{"compound": "C4H6I2N2Zn", "space_group": "Cmcm", "system": "at 8 GPa", "method": "DD-PBE0+SOC", "theoretical VBM–CBM gap [eV]": 4.84}
{"compound": "tetragonal CuGa2AsSe2", "space_group": "#119", "method": "HSE12s", "theoretical VBM–CBM gap [eV]": 1.09}
{"compound": "hexaiodobenzene (C6I6)", "system": "-2.25% biaxial strain in the (001) plane, other dimensions held", "method": "TPSSh", "theoretical VBM–CBM gap [eV]": 1.86}
{"compound": "triclinic Co2NiIr2Al5", "space_group": "#2", "method": "SOGGA", "theoretical VBM–CBM gap [eV]": 0.00}
{"compound": "triclinic C6H5FN2", "space_group": "#2", "system": "at 1.5 GPa", "method": "r2SCANh", "theoretical VBM–CBM gap [eV]": 4.34}
{"compound": "1T-NbS2", "space_group": "P-3m1", "experiment": "NbS2 (2H, P63/mmc): band gap 0 eV (a metal, no gap)", "method": "mTASK", "theoretical VBM–CBM gap [eV]": 0.00}
{"compound": "La4Y2Ge3Se3", "space_group": "P-1", "method": "hybrid DFT (HSE06)", "theoretical VBM–CBM gap [eV]": 0.00}
{"compound": "YLuAl2O6", "space_group": "P-3m1", "system": "on the lattice of YLuSc2O6", "method": "hybrid DFT (HSE06)", "theoretical VBM–CBM gap [eV]": 4.35}
{"compound": "monoclinic C22H17N", "space_group": "#5", "method": "HSE06+D3", "theoretical VBM–CBM gap [eV]": 3.72}
{"compound": "monoclinic HfVSe2Te2", "space_group": "#8", "method": "DFT (LDA)", "theoretical VBM–CBM gap [eV]": 0.00}
{"compound": "monoclinic Cu4CrTe3Se", "space_group": "#8", "method": "SOGGA11", "theoretical VBM–CBM gap [eV]": 0.00}
{"compound": "cubic LaYAl2", "space_group": "#225", "method": "hybrid DFT (HSE06)", "theoretical VBM–CBM gap [eV]": 0.00}
{"compound": "hexagonal tin ditelluride", "space_group": "#186", "method": "LDA (VWN)", "theoretical VBM–CBM gap [eV]": 0.00}
{"compound": "cubic TaMo2", "space_group": "#227", "system": "on the lattice of TaV2", "method": "WC", "theoretical VBM–CBM gap [eV]": 0.00}
{"compound": "monoclinic AuAg", "space_group": "#11", "method": "SCAN+rVV10", "theoretical VBM–CBM gap [eV]": 0.00}
{"compound": "rhombohedral Ga7As4Sb3", "space_group": "#146", "method": "hybrid DFT (HSE06)", "theoretical VBM–CBM gap [eV]": 0.99}
{"compound": "Rh3Pt4", "space_group": "Immm", "system": "at 8 GPa", "method": "DFT (r2SCAN)", "theoretical VBM–CBM gap [eV]": 0.00}
{"compound": "monoclinic C4H9N7", "space_group": "#11", "system": "at 6 GPa", "method": "r2SCAN+D3(BJ)", "theoretical VBM–CBM gap [eV]": 4.76}
{"compound": "Zn2GaAl3O8", "space_group": "Cm", "method": "DFT (r2SCAN)", "theoretical VBM–CBM gap [eV]": 2.93}
{"compound": "W2MoS5Te", "space_group": "P3m1", "method": "HSE06+D3(BJ)", "theoretical VBM–CBM gap [eV]": 0.72}
{"compound": "monoclinic Ba2SnTe3", "space_group": "#15", "system": "+1.5% biaxial strain in the (001) plane", "method": "optB86b-vdW", "theoretical VBM–CBM gap [eV]": 1.75}
{"compound": "monoclinic titanium oxyfluoride", "space_group": "#15", "system": "on the lattice of VOF2", "experiment": "unstrained TiOF2 (cubic, Pm-3m): band gap 2.97 eV (powder, UV-Vis diffuse reflectance)", "method": "hybrid DFT (HSE06)", "theoretical VBM–CBM gap [eV]": 3.78}
{"compound": "rhombohedral MgZn4SSe4", "space_group": "#160", "system": "+0.75% biaxial strain in the (10-10) plane", "method": "DFT-PBEsol", "theoretical VBM–CBM gap [eV]": 1.30}
{"compound": "orthorhombic BaPbNCl", "space_group": "#25", "system": "at 4.5 GPa", "method": "DFT-PBEsol", "theoretical VBM–CBM gap [eV]": 0.00}